DFT-PBE predicts that cubic BaRuO3 has a volumetric mass density of 7.142 g cm⁻³, a mean nearest-neighbor separation of 2.194 angstrom, a lattice parameter along the a axis of 4.053 angstrom and an average Ba-site bond length (12 nearest neighbors) of 2.866 angstrom. In the lab, it shows a = 4.006 Å (powder X-ray diffraction).
DFT-PBE gives CdIn2GeO6 in #187 a lattice parameter along the a axis of 3.527 angstrom, a unit-cell parameter c of 12.74 angstrom, a volumetric mass density of 6.181 g cm⁻³ and a mean nearest-neighbor separation of 2.016 angstrom.
AM05 gives K2MgNiF6 in #225 (at 5 GPa) a magnetization M of 0.2 Bohr magnetons per atom.
DFT-PBEsol predicts that Pb2ZrTiO6 in #25 (+1.5% biaxial strain in the (010) plane) has an E_strained − E_unstrained of 3.468 meV per atom and a mean in-plane stress σ_∥ (positive = tensile) of 2.624 GPa.